{"compound": "rhombohedral Ru4GeSi3", "space_group": "R3", "system": "+1% (0001) biaxial strain", "method": "PET-OMat-S (machine-learned potential)", "average volume per atom [A^3/atom]": 13.8}
{"compound": "cubic Rh2Bi", "space_group": "Fm-3m", "method": "r²SCAN", "elastic tensor component C44 [GPa]": 37.61, "VRH Poisson's ratio": 0.384, "vL (polycrystal) [km s⁻¹]": 4.100, "vt (polycrystal) [km s⁻¹]": 1.778, "Debye temperature from elastic constants [K]": 222.0}
{"compound": "Cu", "space_group": "Im-3m", "method": "EAM (force field)", "energy relative to the face-centred cubic (fcc) structure [meV per atom]": 28.36}
{"compound": "Fe5Ni2", "space_group": "C2/m", "system": "-1.2% biaxial strain in the (001) plane", "method": "PBE", "average volume per atom [A^3/atom]": 11.3}
{"compound": "hexagonal AgAl7", "space_group": "P-6m2", "method": "PBEsol", "density [g/cm3]": 3.773, "average nearest-neighbor distance ⟨dNN⟩ [angstrom]": 2.836, "lattice constant a [angstrom]": 2.843, "cell length c [angstrom]": 18.66, "Ag-site bond length averaged over the 6 nearest neighbours [angstrom]": 2.825}
{"compound": "monoclinic ZrTi6N7", "space_group": "C2/m", "method": "GFN1-xTB (tight binding)", "average volume per atom [A^3/atom]": 9.2}
{"compound": "orthorhombic Sb2GaPAs2", "space_group": "Immm", "system": "under an applied pressure of 2 GPa", "method": "r²SCAN", "average volume per atom [A^3/atom]": 21.3}
{"compound": "orthorhombic HfVO4", "space_group": "Cmmm", "method": "r2SCAN+rVV10", "theoretical band gap [eV]": 0.15}
{"compound": "orthorhombic Ga3Sc2Sb5", "space_group": "Imm2", "method": "PBEsol", "average volume per atom [A^3/atom]": 31.2}
{"compound": "monoclinic GdTa3O9", "space_group": "P21/m", "method": "PBE+U", "lattice constant a [angstrom]": 5.364, "lattice parameter b [angstrom]": 7.557, "cell length c [angstrom]": 8.311, "lattice parameter β (conventional cell) [degrees]": 92.50}
{"compound": "gamma-Zn3P2O8", "system": "uniaxially strained by +1% along [010]", "method": "HSE06@PBE", "theoretical lowest direct bandgap [eV]": 5.791}
{"compound": "LiNbO3-type MgSiO3", "system": "uniaxially strained by -2.4% along [1-100]", "method": "PBE+D3(BJ)", "average volume per atom [A^3/atom]": 8.4, "observed": "unstrained MgSiO3 (Pbca): volume 10.39 Å³/atom (diffraction)"}
{"compound": "orthorhombic MnFe2Pt4Pd5", "space_group": "Pmmm", "method": "PBEsol", "heat of formation [eV per atom]": -0.18}
{"compound": "orthorhombic Ta2O5", "space_group": "Cmmm", "system": "uniaxially strained by +1% along [010]", "method": "PBE0+D3(BJ)", "theoretical band gap [eV]": 4.38, "observed": "unstrained Ta2O5 (phase not stated): band gap 4.2 eV (300 K)"}
{"compound": "cubic ScZr2Al", "space_group": "Fm-3m", "method": "LDA", "DOS near EF (about ±0.2 eV) [states/eV per atom]": 1.037, "average electron speed at the Fermi level [10⁵ m/s]": 2.453}
{"compound": "monoclinic Pt2PdTiSi4", "space_group": "Pm", "system": "with the lattice vectors of Pt2PdNiSi4", "method": "PBE", "average nearest-neighbor distance ⟨dNN⟩ [angstrom]": 2.435, "Ti-site bond length averaged over the 10 nearest neighbours [angstrom]": 2.641}
{"compound": "TaMoS2Se2", "system": "sheet, both in-plane lattice constants changed by +1%", "method": "PBEsol", "electron work function [eV]": 5.67}
{"compound": "ZrSeTe", "system": "sheet", "method": "WC", "DOS near EF (about ±0.2 eV) [states/eV per atom]": 0.247}
{"compound": "rhombohedral CaGa2As2", "space_group": "R-3m", "method": "PET-OMAD-S (machine-learned potential)", "lowest zone-centre optic mode frequency (negative when imaginary) [cm^-1]": 72.86}
{"compound": "tetragonal HfZrO4", "space_group": "P-4m2", "method": "r²SCAN", "remark": "doubtful", "mh* (harmonic average over directions) [m₀]": 1.281}
{"compound": "rhombohedral Al4C3", "system": "+3% (0001) biaxial strain", "method": "PET-MAD-S 1.6+D3(BJ) (machine-learned potential)", "E(ε) − E(0) [meV per atom]": 24.49, "average in-plane normal stress (+ tensile, − compressive) [GPa]": 10.86}
{"compound": "rhombohedral PbSnSe2", "space_group": "R-3m", "method": "LDA", "density [g/cm3]": 7.594, "average nearest-neighbor distance ⟨dNN⟩ [angstrom]": 2.964, "lattice constant a [angstrom]": 4.212, "cell length c [angstrom]": 20.66, "Se-site bond length averaged over the 6 nearest neighbours [angstrom]": 2.980}
{"compound": "Zr2CS MAX phase", "space_group": "P63/mmc", "method": "LDA (VWN)", "DOS near EF (about ±0.2 eV) [states/eV per atom]": 0.213}
{"compound": "CdZnTe2", "space_group": "R3m", "method": "HSE06@PBE", "theoretical band gap [eV]": 1.52}
{"compound": "NiO", "system": "sheet, -2.4% in-plane uniaxial strain perpendicular to the shortest lattice vector", "method": "RPBE", "magnetic moment per atom [Bohr magnetons per atom]": 0.62}
{"compound": "cubic KBaHfNbO6", "space_group": "F-43m", "method": "PBEsol", "heat of formation [eV per atom]": -3.09}
{"compound": "monoclinic NbPt2Te6", "space_group": "C2/m", "method": "SCAN", "remark": "doubtful: the average over energy may be far from the value at the Fermi level itself, and can even change the other way", "DOS near EF (about ±0.2 eV) [states/eV per atom]": 0.509}
{"compound": "CaCNAs", "space_group": "R3m", "method": "PBEsol", "lattice constant a [angstrom]": 4.133, "cell length c [angstrom]": 16.66, "density [g/cm3]": 2.850, "average nearest-neighbor distance ⟨dNN⟩ [angstrom]": 1.694}
{"compound": "TaNbO5", "space_group": "Pmn21", "system": "+1% uniaxial strain along [010]", "method": "LDA", "E(ε) − E(0) [meV per atom]": 1.319, "applied uniaxial stress (σ > 0 for tension) [GPa]": 3.285}
{"compound": "hexagonal TaW4N5", "space_group": "P-6m2", "system": "with the lattice vectors of TaNb4N5", "method": "PBEsol", "average nearest-neighbor distance ⟨dNN⟩ [angstrom]": 2.207, "W-site bond length averaged over the 6 nearest neighbours [angstrom]": 2.213}
{"compound": "Ga4C", "space_group": "Pm-3m", "method": "MS2", "average volume per atom [A^3/atom]": 16.0}
{"compound": "rhombohedral MgBr2", "space_group": "R-3m", "system": "with the lattice vectors of MgCl2", "method": "revPBE+D3", "elastic tensor component C33 [GPa]": 97.67, "elastic tensor component C44 [GPa]": 24.60, "VRH Poisson's ratio": 0.302}